How well do first-principles methods describe LaCuNb2O7Br (P4/mmm)?

Lattice constant c: calculated: r2SCAN 11.71 Å | measured: 11.7 Å (average tetragonal cell); 11.706 Å (powder)
Néel temperature: calculated: r2SCAN 25 K | measured: 32 K
Lattice constant a: calculated: r2SCAN 3.889 Å | measured: 3.9 Å (average tetragonal cell)